Simulation summary

1. Pb1 S4 Te1 Zn4 (#160): DFT-r2SCAN (remark: without LO-TO splitting) ω_max(Γ) 335 1/cm
2. Ag2 Ga2 Se1 Te3 (#5): DFT-r2SCAN electron effective mass m* 0.08 mₑ
3. Mg3 O4 Zn1 (#47), +2.4% biaxial strain in the (001) plane: PBEsol+D3(BJ) theoretical Eg^dir 3.280 eV
4. Cl4 Se1 Te3 Zr2 (#8): DFT-r2SCAN cell volume per atom 30.0 A^3/atom
5. As1 In2 P1 (#166): DFT-HSE06 theoretical Eg^dir 0.898 eV
6. Nb1 Si2 Zr1 (#11): r²SCAN+SOC near-Fermi-level density of states (DOS, window half-width ≈ 0.2 eV) 0.440 states/eV per atom
7. Ag1 Al4 Cu2 (#139): rSCAN near-Fermi-level density of states (DOS, window half-width ≈ 0.2 eV) 0.279 states/eV per atom
8. K1 Na1 P1 Rb1 (#186): PET-OMAD-S (machine-learned potential) lowest zone-center optical phonon frequency (negative if imaginary) 52.71 1/cm
9. O4 Se3 Y4 (#38): DFT-HSE06 cell volume per atom 17.9 A^3/atom
10. C1 Hf4 N1 (#119): r²SCAN+SOC cell volume per atom 16.0 A^3/atom
11. H6 Li1 Lu1 Ru1 (#216): DFT-r2SCAN static dielectric constant κ 13.2
12. Au1 Ca1 Y2 Zn2 (#107): MACE-MPA-0 (machine-learned potential) cell volume per atom 23.6 A^3/atom
13. D019 Mn₃Ge, -2.4% biaxial strain in the (11-20) plane: DFT-r2SCAN lattice parameter a 5.367 Å, lattice parameter c 4.279 Å, crystallographic density Dx 7.265 g cm⁻³, avg. NN distance rNN 2.635 Å, min. Ge–1NN distance 2.632 Å, distance from Ge to its farthest first-shell neighbor 2.753 Å; vs experiment: unstrained Mn3Ge (D0_19, P63/mmc): a = 5.347 Å (composition Mn3.4Ge)
14. Al1 As1 N2 Zr4 (#187), on the lattice of Ti4AlAsN2: DFT-PBEsol e-ph resistivity at 300 K (I ∥ ab) 21.27 micro-ohm cm, phonon contribution to the c-axis resistivity at 300 K 26.50 micro-ohm cm, electron-phonon interaction constant lambda 0.281, electron mean free path at 300 K 10.04 nm
15. Hf2 O1 Ti2 (#164), on the lattice of Hf2Zr2O: DFT-HSE06 theoretical band gap 0.00 eV
16. Hf5 S3 Se5 Te2 (#156), +3% biaxial strain in the (0001) plane: rVV10 cell volume per atom 26.9 A^3/atom
17. Ba2SrCa3As6 (R32): BEEF-vdW E_f -1.10 eV/atom
18. Fe2BiSbO8 (Immm): r²SCAN+rVV10 total magnetic moment per atom 0.00 Bohr magnetons per atom
19. Al1 Au1 (#129): DFT-HSE06 near-Fermi-level density of states (DOS, window half-width ≈ 0.4 eV) 0.232 states/eV per atom
20. Cu3 In1 (#139), on the lattice of Cu3Al: r²SCAN+rVV10 near-Fermi-level density of states (DOS, window half-width ≈ 0.2 eV) 0.265 states/eV per atom, Fermi-surface average of vF 12.02 10⁵ m/s
21. Ba1 Ca1 (#194): PET-MAD-S 1.6 (machine-learned potential) E_f 0.06 eV/atom
22. Cu3Sn (P63/mmc): DFT-PBEsol e-ph resistivity at 300 K (I ∥ ab) 7.519 micro-ohm cm, phonon contribution to the c-axis resistivity at 300 K 6.314 micro-ohm cm, electron-phonon interaction constant lambda 0.297, electron mean free path at 300 K 14.49 nm; vs experiment: Cu3Sn (Cmcm): resistivity 8.93 μΩ cm (polycrystal, 295 K, van der Pauw); Cu3Sn (ε, orthorhombic, Cmcm): resistivity 8.8 μΩ cm
23. S4 V1 Zr1 (#8), on the lattice of ZrMoS4: r²SCAN+D3(BJ) (remark: without LO-TO splitting) ω_max(Γ) 390 1/cm
24. B1 Hf4 N3 (#221): DFT-PBEsol cell volume per atom 11.9 A^3/atom